Simulation summary

* monoclinic C14H8S6 (#14), at 4 gigapascals: HSE06+D3(BJ) (remark: doubtful: the cell isn't fully relaxed) cell volume per atom 10.7 A^3/atom [expt.: C14H8S6 (P21/c) at ambient pressure: volume = 13.42 Å³/atom (298 K, diffraction)]